{"compound": "antifluorite Mg2Ge", "system": "(111) facet, film thickness 3.7 Å", "measured": "bulk Mg2Ge (Fm-3m): band gap 0.55 eV (polycrystal, thermal gap, extrapolated to 0 K)", "method": "HSE06@PBE", "theoretical band gap [eV]": 1.22}
{"compound": "Al5Zn2Ba", "space_group": "Immm", "system": "(010) facet, film thickness 11.0 Å", "method": "HSE06", "theoretical band gap [eV]": 0.00}
{"compound": "Sr2NF", "system": "(001) surface slab, ca. 13 Å thick, outermost fluorine exchanged for chlorine", "method": "HSE06", "theoretical band gap [eV]": 2.20}
{"compound": "AgAu3", "space_group": "I4/mmm", "system": "(100) facet, film thickness 4.1 Å", "method": "HSE06", "theoretical band gap [eV]": 0.00}
{"compound": "Ga3Ni2Co2Hf", "space_group": "P-4m2", "method": "r2SCAN", "theoretical band gap [eV]": 0.00}
{"compound": "ordered Hf0.6Ti0.4S2", "space_group": "C2/m", "system": "atomically thin sheet, 1 layer thick", "method": "HISS", "theoretical band gap [eV]": 1.77}
{"compound": "ordered Cd0.6Zn0.4Te", "space_group": "Cm", "measured": "Cd0.6Zn0.4Te (alloy, F-43m): band gap 1.84 eV (film, 4.5 K, exciton photoluminescence plus binding energy)", "method": "HISS", "theoretical band gap [eV]": 2.09}
{"compound": "Ni2PtCo", "space_group": "I-4m2", "method": "r2SCAN", "theoretical band gap [eV]": 0.00}